crystal & space group & system & lab value & functional & result \\
\hline
Hf$_{2}$PdSi$_{2}$ & #71 & at 3 GPa & - & DFT (PBEsol) & electronic density of states near the Fermi level (within about 0.2 eV) 0.527 states/eV per atom \\
TaGaSeCl$_{4}$ & #5 & - & - & vdW-DF2 & hole effective mass m$_{h}$* harmonically averaged over directions 0.856 m0 \\
wurtzite BeO & P63mc & - & band gap 10.6 eV & GW (G₀W₀@HSE06) & computed minimum direct band gap 11.22 eV \\
RuPtP & #216 & - & - & SOGGA & bulk modulus K 274 GPa \\
KNaLi$_{2}$S$_{2}$ & #99 & - & - & AM05 & computed energy band gap 2.74 eV \\
orthorhombic silicon diselenide & - & - & volume 28.25 Å³/atom (diffraction) & PET-MAD-S 1.6+D3(BJ) (machine-learned potential) & cell volume per atom 28.1 A^3/atom \\
In$_{3}$Sc$_{2}$Au$_{2}$Zn & #115 & - & - & DFT (r2SCAN) & electronic density of states near the Fermi level (within about 0.2 eV) 0.395 states/eV per atom \\
CaZn$_{2}$Al & #166 & on the lattice of CaCu2Al & - & HSE12 & computed energy band gap 0.00 eV \\
KAgCdSe2 & P2/c & - & - & r2SCAN+D4 & electron band mass 0.32 m0 \\
SiBiSe$_{3}$ & #148 & - & - & rVV10 & cell volume per atom 28.1 A^3/atom \\
MgHf$_{2}$Au$_{3}$ & #123 & at 10 GPa & - & hybrid DFT (HSE06) & lowest optical-branch frequency at the BZ center (negative for an imaginary mode) 62.11 1/cm \\
ordered Cd$_{0.5}$Zn$_{0.5}$Te & #26 & - & - & PBE0 & computed minimum direct band gap 2.470 eV \\